- ordered AlSb0.25As0.75 in P-43m: DFT-LDA volume per atom 24 Å³ per atom
- Ba3HfTi2O9 in Pmm2, V substituting for Ti, 1 in 4: HSE computed energy gap between occupied and unoccupied states 2.644 eV, net spin magnetic moment per cell 1 μB, maximum local spin moment 0.972 μB
- WIrO4 (tungsten iridium oxide) in Cmmm, (010) facet, 13.5 Å thick film: GGA-PBE electronic DOS in a window of about ±0.2 eV centered on the Fermi energy 0.362 states/eV per atom
- ordered Ga0.4Al0.6P0.2Sb0.8 in R3m, (11-20) facet, 8.5 Å thick film: r²SCAN specific surface energy 0.6 J m⁻²
- Zr-Ga compound Zr3Ga2 in P4/mbm: r²SCAN computed bandgap energy 0.0 eV
- SnO (tin(II) oxide) in Pmn21, two-dimensional (2D) nanosheet, 1-layer: HSE06@PBE computed bandgap energy 3.3 eV; vs measured: SnO (P4/nmm): optical gap 4.2 eV (nanostructure, 1 layer, electron energy-loss onset)
- TaNbO5 in Cm: GGA-PBEsol separation of the closest pair of atoms 1.799 Å
- ordered Ge0.8125Si0.1875 in Cm: GGA-PBE a-axis length 26.44 Å, lattice constant b 4.041 Å, c 6.982 Å
- ordered GeS0.2Te0.8 in Cm, (010) facet, 8.1 Å thick film: r²SCAN ionisation energy 4.7 eV
- fluorite cadmium difluoride in Fm-3m, indium-on-cadmium substitution, 1 of 8 replaced: GGA-PBE a-axis length 5.495 Å, avg. dopant–NN distance (8 neighbors) 2.270 Å, ΔV_atom/V_atom 0.831 %
- ordered W0.5Mo0.5S2 in P-6m2, iron-on-molybdenum substitution, (0001)-oriented, in-plane biaxial strain of +2%, 1 of 4 sites doped: PBE+D3(BJ) ΔE_sub 2.8 eV
- AuBr in P42/ncm, sheet, 2 layers: MS2 computed bandgap energy 1.8 eV
- CuAlHf2O6 (copper aluminum hafnium oxide) in R3: BLYP electron effective mass m* 0.51 m0
- InGaAlAs3 (indium gallium aluminum arsenide) in P3m1, neutral indium-on-gallium antisite, 24-atom simulation cell, with respect to the elemental phases: DFT-LDA (remark: doubtful: it includes the strain energy of another functional's geometry) defect formation energy 0.0 eV
- NiPt3GeSi3 in Pm: GGA-PBE a-axis length 5.548 Å, lattice constant b 3.596 Å, c 6.005 Å
- ScInGeSiO7 in P1: MACE-MPA-0 (machine-learned potential) E_f -2.5 eV atom⁻¹